Calculated properties

AlGa₂PSb₂ (space group Imm2, orthorhombic) by WC -> E_f -0.2 eV per atom
SrBa₃Br₄I₄ (space group I4mm, tetragonal) by PBEsol -> E_f -2.2 eV per atom
LaAgTe₂ (space group R-3m, rhombohedral) by rev-vdW-DF2 -> E_f -0.9 eV per atom
TiZrAs₂ (space group P-3m1, trigonal) by r²SCAN-L -> E_f -0.9 eV per atom
PtLi₂Sb (space group F-43m, cubic) by PBEsol -> E_f -0.7 eV per atom
AlSc₂YN₄ (space group Pm, monoclinic) by PBEsol -> E_f -1.7 eV per atom
MgCs₂H₄ (space group I4/mmm, tetragonal) by r2SCAN -> E_f -0.3 eV per atom
yavapaiite-type SrGeP₂O₈ (space group C2/m, monoclinic) by HSE06 -> E_f -2.4 eV per atom
PbPt₂Zr₂Si (space group R3m, rhombohedral) by PBEsol -> E_f -0.9 eV per atom
V₅TiC₃ (space group R3, rhombohedral) by LDA (remark: doubtful: it includes the strain energy of another functional's geometry) -> E_f -0.5 eV per atom
Cd2ZnS3 (space group P63mc) by PBEsol -> E_f -0.7 eV per atom
rhombohedral CrLaO₃ by HSE06 (remark: not the ground state) -> E_f -3.0 eV per atom [experimental value: CrLaO3 (Pnma): formation enthalpy -1536 kJ/mol (298.15 K, from solid-state cell emf measured at 875-1175 K)]
Ga₃Fe₂Mn (space group Cmmm, orthorhombic) by PBEsol -> E_f -0.1 eV per atom
ScSbSe (space group I4/mmm, tetragonal) by SOGGA11 -> E_f -1.1 eV per atom
NbTaSrBa₃O₉ (space group P3m1, trigonal) by N12 (remark: doubtful: it includes the strain energy of another functional's geometry) -> E_f -2.9 eV per atom
V2Nb2CN3 (space group Amm2) by MACE-MPA-0 (machine-learned potential) -> E_f -0.8 eV per atom
Al₂Ga₂BN₅ (space group R3m, rhombohedral) by HSE06 -> E_f -0.8 eV per atom
CuCo₂Ta (space group P4/mmm, tetragonal) by PBEsol -> E_f -0.2 eV per atom
MoTa₃SiP₃ (space group Amm2, orthorhombic) by r2SCAN -> E_f -0.8 eV per atom
ScGaAu2O6 (space group P2/m) by vdW-DF-C09 (remark: doubtful: it includes the strain energy of another functional's geometry) -> E_f -1.5 eV per atom
RbInO2 (space group R-3m) by PBEsol -> E_f -1.6 eV per atom
In₃RhSc₃Si₂ (space group P-62m, hexagonal) by HSE06 -> E_f -0.7 eV per atom
Ga₄Pt₃Y (space group P4/mmm, tetragonal) by r2SCAN -> E_f -0.9 eV per atom
SrGa2 (space group I41/amd) by r²SCAN+D3(BJ) (remark: doubtful: it includes the strain energy of another functional's geometry) -> E_f -0.6 eV per atom